First-principles data

PBE+U gives orthorhombic Ba2ZrTiO6 [Amm2] (+2.25% shear strain between [010] and [100]) a calculated minimum direct band gap of 3.230 eV.
GGA-PBE gives TiRuO4 [Cmmm] (+3.6% shear strain between [001] and [010]) a density of states within about 0.2 eV of the Fermi energy of 0.685 states/eV per atom.
revPBE+D3(BJ) predicts that Ga4SeS3 [P3m1] has a ΔHf of -0.7 eV per atom.
EAM (force field) predicts that hexagonal Co6AgNi [P-6m2] has a single-crystal elastic constant C44 of 54.46 GPa, a ν (Hill average) of 0.350, a longitudinal sound velocity vl (polycrystalline) of 5.130 km s⁻¹, an aggregate shear-wave velocity VS of 2.462 km s⁻¹ and a Debye temperature from elastic wave velocities of 360.2 K.
GGA-PBE predicts that Ho3Co3GaGe8 [Pm-3m] has a ΔHf of -0.3 eV per atom.
GGA-PBEsol predicts that orthorhombic CsGeI2Br [Pmmm] has a CBM effective mass of 0.19 m_e.
PBE0 predicts that triclinic ZnGa2S4 [P1] has a calculated E_gap of 3.6 eV.
SevenNet-0 (machine-learned potential) gives trigonal MoHfC2 [P-3m1] a ΔHf of -0.3 eV per atom.
LDA gives a freestanding sheet of GeSe (+4.8% uniaxial strain along a shortest lattice vector, other dimensions held) an electron affinity χ of 4.0 eV.
PET-OMat-S (machine-learned potential) predicts that orthorhombic WRe7 [Pmmm] has a bulk modulus K of 328 GPa.
GGA-PBEsol gives InGa3O6 [Cm] an average volume per atom of 12 Å³ per atom.
SevenNet-0 (machine-learned potential) gives monoclinic LaCuS2 [P21/c] (-2% uniaxial strain along [010]) an average volume per atom of 21 Å³ per atom. Experimentally, unstrained LaCuS2 (P21/c) has a volume of 20.70 Å³/atom (diffraction).
revPBE gives monoclinic LuYTa2O8 [C2] (remark: doubtful) a CBM effective mass of 1.44 m_e.
LDA gives orthorhombic P [Cmce] (+2.4% biaxial strain in the (010) plane) a density of states within about 0.2 eV of the Fermi energy of 0.047 states/eV per atom.
LAK gives ScInO3 [R32] a calculated E_gap of 3.8 eV.
GGA-PBEsol predicts that a freestanding sheet of SnSe2 has an ionization potential (IP) of 6.0 eV.